crystal & symmetry & case & experiment & functional & remark & computed band gap [eV] \\
\hline
Pt₄S₃Se₃Te₂ & P3m1 & - & - & DFT-HSE06 & - & 0.21 \\
Lu-Zr-Zn compound LuZrZn₆ & P6̄m2 & - & - & DFT-PBEsol & - & 0.00 \\
Ta-Pt compound TaPt & P4/nmm & +1.5% equibiaxial strain in (100) & unstrained TaPt (phase not stated): band gap 0 eV (a metal, no gap) & WC & - & 0.00 \\
Nb₂AuC (niobium gold carbide) & R3̄m & - & - & LAK & - & 0.00 \\
SrGeS2 & R-3m & - & - & DFT-HSE06 & - & 2.35 \\
Ba₂RhNbO₆ (barium rhodium niobium oxide) & Fm3̄m & - & - & DFT-HSE06 & - & 2.67 \\
In2GaAlP3As & Cm & - & - & DFT-HSE06 & - & 1.76 \\
MoReS₃Te & P3m1 & - & - & DFT-PBEsol & - & 0.00 \\
LiAuH2 & R-3m & - & - & r2SCAN+D3(BJ) & - & 0.79 \\
Lu-Zr compound LuZr₃ & P4/mmm & - & - & AM05 & - & 0.00 \\
L12 VCo₃ & - & - & - & DFT (LDA) & - & 0.00 \\
SrCuAgGeS₃Se & P1 & P = 4 GPa & - & DFT-HSE06 & doubtful: this method may have relaxed the cell to another structure than the given one & 1.66 \\
Si₃Ge₂Sn & I4̄m2 & - & - & DFT-HSE06 & - & 0.75 \\
Ta-Zr-Nb compound Ta₈ZrNb & P1̄ & - & - & PBEsol+DMFT & - & 0.00 \\
InPS4 & I222 & - & InPS4 (I-4): band gap 3.44 eV & DFT (LDA) & - & 1.83 \\
GaAlInB2N5 & Cm & -2.4% biaxial strain in the (001) plane & - & DFT-HSE06 & - & 3.21 \\
Ca₂AsI & R3̄m & at the lattice parameters of Ca₂PI & - & HSEsol & - & 1.90 \\
β-CoGa & - & +2% [001] uniaxial strain, lateral dimensions fixed & - & LAK & - & 0.00 \\
Ba-La-Pt compound BaLaPt₄ & F4̄3m & - & - & DFT-PBEsol & - & 0.00 \\
BiCrO₃ (bismuth chromium oxide) & R3̄c & - & BiCrO3 (C2/c): band gap 2.7 eV (approximate value) & DFT-HSE06 & not the ground state & 2.49 \\
Be₂SSe & I4̄2d & uniaxially strained by +0.8% along [100] & - & RS-DDH & - & 3.91 \\
chalcopyrite CuAlSe₂ & I4̄2d & biaxially strained by +2% in the (100) plane, cell otherwise fixed & unstrained CuAlSe2 (chalcopyrite, I-42d): band gap 2.67 eV & ωB97X & - & 6.57 \\
Cd4SeTe3 & P4/mmm & - & - & HISS & - & 0.00 \\
Ca₂FeO₃ (calcium iron oxide) & Immm & at the lattice parameters of Sr₂FeO₃ & - & r2SCAN+SOC & - & 0.00 \\